{"compound": "Al7 Ni1", "space_group": "I4/mmm, tetragonal", "system": "+2.4% isotropic strain within the (001) plane", "method": "MEAM (force field)", "volume [Å³ per atom]": 15.5}
{"compound": "A-lanthanum(III) oxide", "system": "pressurized to 3 GPa", "method": "PBE+D3(BJ)", "volume [Å³ per atom]": 15.9, "measured": "La2O3 (Ia-3) at ambient pressure: volume = 18.62 Å³/atom (diffraction)"}
{"compound": "molybdenum mononitride", "space_group": "P63/mmc, hexagonal", "system": "+2% isotropic strain within the (0001) plane", "method": "DFT-LDA", "volume [Å³ per atom]": 9.9, "measured": "unstrained MoN (P63mc): volume = 10.01 Å³/atom (diffraction)"}
{"compound": "Hf1 O8 Zr3", "space_group": "P-42m, tetragonal", "method": "r2SCAN meta-GGA", "volume [Å³ per atom]": 11.2}
{"compound": "nickel monosilicide", "space_group": "Pmmn, orthorhombic", "system": "+3.6% axial strain in the [010] direction", "method": "r2SCAN+rVV10", "volume [Å³ per atom]": 11.3, "measured": "unstrained NiSi (Pnma): volume = 12.10 Å³/atom (diffraction)"}
{"compound": "ZrRuNiSi2", "space_group": "I-4m2", "method": "MACE-MPA-0 (machine-learned potential)", "volume [Å³ per atom]": 14.7}
{"compound": "Al1 Ni1 Zr1", "space_group": "P-62m, hexagonal", "method": "GGA-PBE", "volume [Å³ per atom]": 16.1}
{"compound": "Zr2NbWC4", "space_group": "C2/m", "system": "-1.2% uniaxial strain along [100]", "method": "PET-OMat-S (machine-learned potential)", "volume [Å³ per atom]": 11.8}
{"compound": "Co1 Fe2 Ni4 Pt1", "space_group": "Pmm2, orthorhombic", "method": "GGA-PBEsol", "volume [Å³ per atom]": 11.3}
{"compound": "Ba2 Nb1 O6 Sn1", "space_group": "I4/m, tetragonal", "method": "GGA-PBEsol", "volume [Å³ per atom]": 14.6}
{"compound": "Co3 Cu2 Fe2 Pt7", "space_group": "P4mm, tetragonal", "method": "GGA-PBEsol", "volume [Å³ per atom]": 13.2}
{"compound": "Ta6SnGe", "space_group": "Pm-3", "method": "GGA-PBEsol", "volume [Å³ per atom]": 17.5}
{"compound": "Ge4 Ni2 Pt1 Ru1", "space_group": "Pm, monoclinic", "system": "+0.75% isotropic strain within the (010) plane", "method": "PET-OMat-S (machine-learned potential)", "volume [Å³ per atom]": 14.8}
{"compound": "As4 S4 Se1 Te1", "space_group": "Imm2, orthorhombic", "method": "r2SCAN+D3(BJ)", "volume [Å³ per atom]": 28.3}
{"compound": "Ru1 S4 Ti1", "space_group": "Cmmm, orthorhombic", "system": "pressurized to 10 GPa", "method": "GGA-PBEsol", "volume [Å³ per atom]": 16.7}
{"compound": "CrN", "space_group": "I4/mmm", "method": "r2SCAN meta-GGA", "volume [Å³ per atom]": 9.0, "measured": "CrN (Fm-3m): volume = 8.92 Å³/atom (diffraction)"}
{"compound": "C6 Ge1 Si5", "space_group": "P3m1, trigonal", "system": "-1.5% isotropic strain within the (0001) plane", "method": "GFN1-xTB (tight binding)", "volume [Å³ per atom]": 11.2}
{"compound": "magnesium metastannate", "space_group": "R3m, rhombohedral", "system": "-2% isotropic strain within the (0001) plane", "method": "optB88-vdW", "volume [Å³ per atom]": 13.6}
{"compound": "S3 Se1 Zn4", "space_group": "P-43m, cubic", "system": "pressurized to 10 GPa", "method": "SevenNet-0+D3(BJ) (machine-learned potential)", "volume [Å³ per atom]": 18.2}
{"compound": "Mg2 O3 Zn1", "space_group": "P-3m1, trigonal", "method": "PET-OMAD-S (machine-learned potential)", "volume [Å³ per atom]": 9.5}
{"compound": "WMoSe4", "space_group": "P-6m2", "system": "+0.75% biaxial strain in the (0001) plane", "method": "GFN1-xTB (tight binding)", "volume [Å³ per atom]": 19.6}
{"compound": "Al1 As2 Ga1", "space_group": "Cm, monoclinic", "method": "DFT-LDA", "volume [Å³ per atom]": 22.3}
{"compound": "Cu5 Ni1 Sn2", "space_group": "Amm2, orthorhombic", "system": "-3% isotropic strain within the (010) plane", "method": "PET-OMat-S (machine-learned potential)", "volume [Å³ per atom]": 13.9}
{"compound": "Pd1 Pt1 Si2", "space_group": "Pmn21, orthorhombic", "system": "-1.6% isotropic strain within the (001) plane", "method": "DFT-LDA", "volume [Å³ per atom]": 14.3}